Computed values

Calculations on Mo8Al (space group C2/m) with TM yield a density of states within about 0.2 eV of the Fermi level of 0.560 states/eV per atom.

With DFT-PBEsol, we obtain for Ti3Nb2C4 (space group C2/m, #12) ((010)-plane biaxial strain: -3.6%, cell clamped out of plane) a density of states within about 0.2 eV of the Fermi level of 0.345 states/eV per atom, an energy relative to the unstrained cell of 62.47 meV/atom and a mean in-plane stress, positive in tension of -25.48 GPa.

With DFT-r2SCAN, we obtain for Mg3Cu2Zn2P4 (space group P-3m1, #164) (uniaxial [11-20] strain of -1.6%) a lattice constant a of 3.916 Å, a lattice constant c of 13.51 Å, a density of 4.257 g/cm³, a mean distance to the nearest neighbour of 2.438 Å, a shortest distance from Zn to its first shell of neighbours of 2.382 Å and a longest distance from Zn to its first shell of neighbours of 2.849 Å.

With DFT-PBEsol, we obtain for CsNa2As (space group R-3m) a lattice constant a of 5.040 Å, a lattice constant c of 18.21 Å, a density of 3.156 g/cm³ and a mean distance to the nearest neighbour of 3.127 Å.

Calculations on C8H9NOTe (space group P-1) (at 1.5 GPa) with B1WC yield a theoretical smallest direct gap of 3.458 eV.

With r²SCAN+rVV10, we obtain for Tl2MnSiS4 (space group I-42m) (on the lattice of Tl2MnSiSe4) a largest spin moment on one atom of 4.442 μB.

Calculations on MoRuSi (space group Pnma, #62) with DFT-r2SCAN yield a formation energy of -0.4 eV per atom.

With DFT-PBEsol, we obtain for Ag2MgSnSTe3 (space group Cc, #9) a volume of 30 Å³ per atom.

Calculations on W2Nb (space group Cmcm, #63) with DFT-PBEsol yield a volume of 16 Å³ per atom.

Calculations on In5Ga2As7 (space group R3m, #160) with DFT-r2SCAN yield a bulk modulus of 60 GPa.

Calculations on SbScO3 (space group R3m) with DFT-PBEsol yield a mean electron effective mass of 0.59 electron masses.

Calculations on Ta2WVS8 (space group Imm2, #44) (external pressure of 1.5 GPa) with TM yield a density of states within about 0.4 eV of the Fermi level of 0.539 states/eV per atom.

Calculations on UGe3 (space group Pm-3m, #221) with rVV10 yield a volume of 19 Å³ per atom. In experiments on it, the volume is 18.60 Å³/atom (diffraction).

With DFT (LDA), we obtain for W2MoS5Te (space group P3m1, #156) a mean electron effective mass of 0.41 electron masses.

With MS2, we obtain for Mg6Co2Ag (space group P-3m1) a theoretical band gap of 0.0 eV.

Calculations on RbIn2TiCl6 (space group R3, #146) with DFT-PBEsol yield a density of 3.140 g/cm³, a mean distance to the nearest neighbour of 2.613 Å, a lattice constant a of 7.492 Å, a lattice constant c of 18.79 Å and a mean distance from the Rb site to its 6 nearest neighbours of 3.201 Å.

With DD-RSH-CAM, we obtain for H3PO4 (space group Cm, #8) (external pressure of 2 GPa) a theoretical smallest direct gap of 11.41 eV.

Calculations on monoclinic Cu2GeS3 with DFT-PBEsol (remark: doubtful: it relaxed to a cell whose proportions differ from the given one's by over 8%) yield an onset of strong absorption (10 per μm) of 1.026 eV, a reflectance at 589 nm of 31.12 %, a refractive index at 589 nm of 3.097, an extinction coefficient at 589 nm of 1.096, a refractive index at 193 nm of 2.210 and an extinction coefficient at 193 nm of 1.720.

With DFT (LDA), we obtain for PtF2 (space group P4_2/mnm, #136) (remark: doubtful: a missing or small moment may come from starting with too little spin, or none) a density of states within about 0.2 eV of the Fermi level of 0.767 states/eV per atom.

Calculations on MgYAu2 (space group P6_3/mmc, #194) with OFR2 yield a volume of 21 Å³ per atom.

With DFT-r2SCAN, we obtain for CaNi3Si2 (space group P6/mmm) a density of states within about 0.2 eV of the Fermi level of 0.598 states/eV per atom.

With DFT-PBEsol, we obtain for Li3NbS2Se2 (space group Cc, #9) (Cc site ordering, fraction of unlike pairs = 67%) a formation energy of -1.0 eV per atom.

Calculations on CsCuTlBi (space group R3m) with MACE-MPA-0 (machine-learned potential) yield a volume of 36 Å³ per atom.

Calculations on RhNiZnGa (space group F-43m, #216) (biaxial ε_∥ = +2.4%, (110) plane) with PBEsol+DMFT yield a largest lasting moment of a d shell in the paramagnet of 0.076 μB, a largest instantaneous moment of a d shell of 1.105 μB and a mass enhancement of the quasiparticles of 1.222.